- Mo4Cr2Nb3 (P-3m1, trigonal): MACE-MPA-0 (machine-learned potential) elastic constant C44 110.8 GPa, Poisson's ratio from the Hill-averaged bulk and shear moduli 0.376, polycrystalline longitudinal elastic wave velocity vl 6.323 km/s, polycrystalline transverse sound velocity 2.821 km/s, Debye temperature derived from elastic moduli 378.9 K
- TaVSiC3 (P3m1, trigonal), -1% uniaxial strain parallel to [1-100]: optB88-vdW D(E) averaged from about 0.2 eV below to about 0.2 eV above EF 0.475 states/eV per atom
- silver tetracyanoborate (AgBC4N4) (P-43m, cubic): LDA CBM effective mass 2.74 mₑ
- GdAgOS (P4/nmm): HSE06 CBM effective mass 0.30 mₑ
- Sc2GeO5 (C2/c, monoclinic): PBEsol total (electronic + ionic) dielectric constant 12
- In2BaO4 (P21/m, monoclinic), -0.8% biaxial strain parallel to (100): r²SCAN mean atomic volume 16 Å³ per atom [measured: unstrained In2BaO4 (P21/c): volume 14.68 Å³/atom (diffraction)]
- Ti2FeSi2 (Immm, orthorhombic): PBEsol Debye temperature derived from elastic moduli 646.0 K
- CrPS3 (C2/m, monoclinic): rev-vdW-DF2 net spin moment 0.6 μ_B/atom
- Ir5Rh3 (I-4m2, tetragonal): r²SCAN (remark: doubtful) volumetric mass density 18.71 g/cm^3
- GaAl6NP6 (Cm): PBEsol E_form -0.6 eV atom⁻¹
- 1T-platinum(IV) sulfide: optB88-vdW bulk modulus B0 49 GPa
- HfAlAgSe4 (I-4, tetragonal): PET-OMAD-S (machine-learned potential) bulk modulus B0 27 GPa
- zinc telluride (ZnTe) (P6422, hexagonal), (11-20) in-plane biaxial strain of -3.6%, no out-of-plane cell relaxation: rSCAN calculated band gap 1.1 eV [measured: unstrained ZnTe (cubic, F-43m): band gap 2.25 eV (300 K)]
- CuKCsBrCl6 (I-4m2, tetragonal): HSE06 (remark: doubtful: the cell may not be fully relaxed) mean atomic volume 31 Å³ per atom
- Al4Ni2TaTi (Pmm2, orthorhombic): PBEsol lowest zone-center optical phonon frequency (negative if imaginary) 69.69 cm⁻¹
- TiMo2WSe8 (P3m1, trigonal): rVV10 mean atomic volume 22 Å³ per atom